First-principles data

compound; symmetry; case; lab value; functional; remark; result
Ru2PtNi; P3m1; -1.5% biaxial strain in the (0001) plane, other dimensions held; -; r2SCAN meta-GGA; doubtful: the k-mesh, or the interpolation on it, may be too coarse; density of states within about 0.2 eV of the Fermi level 1.192 states/eV per atom
MoSi₂C₃; P6₃mc, No. 186; -; -; PET-OMat-S (machine-learned potential); -; "shear modulus (Hill average) 95.70 GPa; Young's modulus (Hill average) 248.2 GPa; elastic constant C11 351.3 GPa; elastic constant C12 144.7 GPa; elastic constant C13 102.2 GPa; elastic constant C33 431.5 GPa"
CuNb₂MoCo₈; P-4m2, No. 115; -; -; MACE-MPA-0 (machine-learned potential); -; lowest optical phonon at the zone centre (negative if imaginary) 65.03 cm⁻¹
TiTaCo₆; P4/mmm, No. 123; (100) in-plane biaxial strain of +3%; -; WC; -; "density of states within about 0.2 eV of the Fermi level 1.135 states/eV per atom; spin polarisation near the Fermi level -64.84 %; largest spin moment on one atom 1.085 μB"
lanthanum niobate; I4₁/a, No. 88; at 3 gigapascals; -; DFT (PBE); -; lowest optical phonon at the zone centre (negative if imaginary) 85.95 cm⁻¹
Hf₆NbC₄N₃; R3m, No. 160; -; -; DFT (PBEsol); -; formation energy -1.30 eV per atom
rock-salt calcium sulfide; Fm-3m, No. 225; at 1 gigapascals; CaS (Fm-3m) at ambient pressure: volume = 23.03 Å³/atom (diffraction); r2SCAN meta-GGA; -; volume 22.8 Å³ per atom
ordered GeSTe₀.₅Se₀.₅; -; sheet, under an in-plane biaxial strain of -0.8%; -; DFT (PBE); doubtful; work function 4.87 eV
ordered CuCl₀.₇₅Br₀.₂₅; P3m1, No. 156; +1.2% uniaxial strain parallel to [1-100]; -; GFN1-xTB (tight binding); -; "energy relative to the unstrained cell 0.348 meV/atom; uniaxial stress, positive in tension 0.435 GPa"
ordered CaZr₀.₅Ti₀.₅O₃; P4mm, No. 99; -; -; RPBE; -; calculated smallest direct gap 2.711 eV
MgZnSe2; Cm; +2.4% uniaxial strain along [001], other dimensions held; -; DFT (PBE); -; electron effective mass 0.14 electron masses
hexagonal potassium bismuthide; P6₃/mmc, No. 194; fixed K₃Sb cell; -; HSE06 hybrid DFT; -; calculated smallest direct gap 0.635 eV
hafnium monosilicide; Fm-3m, No. 225; -; HfSi (Pnma): formation enthalpy = -34 kcal/mol, or -0.737 eV/atom (298 K, listed as formation energy); DFT (PBEsol); -; formation energy -0.60 eV per atom
L11 PtCu; -; +2% uniaxial strain parallel to [0001]; -; MEAM (force field); -; volume 13.9 Å³ per atom
NiSiN2; P3m1; -; -; DFT (PBEsol); -; density of states within about 0.4 eV of the Fermi level 0.525 states/eV per atom
NbMo3S7Se; Pm; +3% biaxial strain in the (001) plane, other dimensions held; -; GFN1-xTB (tight binding); doubtful: it relaxed to a cell whose proportions differ from the given one's by over 8%; calculated band gap 0.00 eV
MgY2C2; P-6m2; on the lattice of MgSc2C2; -; r2SCAN meta-GGA; -; calculated band gap 0.22 eV
CoAgCu₆; P4/mmm, No. 123; (001) in-plane biaxial strain of -2%; -; EAM (force field); -; volume 12.5 Å³ per atom
ordered Cs₀.₅Rb₀.₅Cl₀.₇₅Br₀.₂₅; P4mm, No. 99; (100) in-plane biaxial strain of +1.6%; -; DFT (PBE); -; "energy relative to the unstrained cell 1.344 meV/atom; mean in-plane stress, positive in tension 0.359 GPa"
CoNi₂Cu₂; R3m, No. 160; (0001) in-plane biaxial strain of -0.5%; -; DFT (PBEsol); -; volume 10.6 Å³ per atom
TiCo₂Al; P4/mmm, No. 123; (110) in-plane biaxial strain of +3%; unstrained TiCo2Al (Fm-3m): ordered moment = 0.35 μB (for Co); DFT (PBEsol); -; "density of states within about 0.2 eV of the Fermi level 0.724 states/eV per atom; mean Fermi velocity 2.564 10⁵ m/s; spin polarisation near the Fermi level 27.34 %; largest spin moment on one atom 0.415 μB"
AuSbAsCl; P3m1, No. 156; -; -; PBE+D3(BJ); -; "lattice constant a 3.746 Å; lattice constant c 22.48 Å; density 7.824 g/cm³; mean distance to the nearest neighbour 2.752 Å; shortest distance from As to its first shell of neighbours 2.617 Å; longest distance from As to its first shell of neighbours 2.846 Å"
MgGa₂H₈; P-3m1, No. 164; -; -; DFT-LDA; -; formation energy 0.00 eV per atom
ordered Rb₀.₅Li₀.₅TaO₃; R32, No. 155; -; -; HSE06@PBE; -; calculated band gap 4.15 eV